Calculated properties

Task: estimate the GGA-PBE result for Cu in Fm-3m.
Answer: volume 11.9 Å3/atom
Experimentally, it has a volume of 11.81 Å³/atom (diffraction).